Crystal  Space group  Case  Functional  Result  experiment
TiNb$_2$TaC$_4$  P2/m, no. 10  (010) plane strained biaxially by +1.6%  rSCAN  density of states within about 0.2 eV of the Fermi level 0.333 states/eV per atom  -
InGa$_4$AlN$_6$  Cm, no. 8  (010) plane strained biaxially by -2%  PET-OMat-S (machine-learned potential)  volume 12 Å³/atom  -
InP  -  -  LAK  volume 27 Å³/atom  volume 25.27 Å³/atom (diffraction)
In$_3$GaP$_4$  R3m, no. 160  (0001) plane strained biaxially by -2.4%  LAK  mean electron effective mass 0.15 m_e  -
AlVC$_2$  P3m1, no. 156  uniaxial strain ε = -2% along [0001]  GGA-PBEsol  largest spin moment on one atom 0.306 μB; energy relative to the unstrained cell 3.426 meV/atom; uniaxial stress, positive in tension -5.299 GPa  -
Ti$_3$Pt$_3$Ge$_2$Si  P3m1, no. 156  (0001) plane strained biaxially by +0.5%  PET-OMat-S (machine-learned potential)  energy relative to the unstrained cell 0.799 meV/atom; mean in-plane stress, positive in tension 1.437 GPa  -
ZnSiPAs  R3m  -3% biaxial strain in the (0001) plane, other dimensions held  GGA-PBE  mean distance to the nearest neighbour 2.317 Å; shortest distance from As to its first shell of neighbours 2.286 Å; longest distance from As to its first shell of neighbours 2.340 Å  -
Rb2KVF6  Fm-3m  -2.4% uniaxial strain along [111]  GGA-PBEsol  net magnetic moment 0.2 μB/atom  -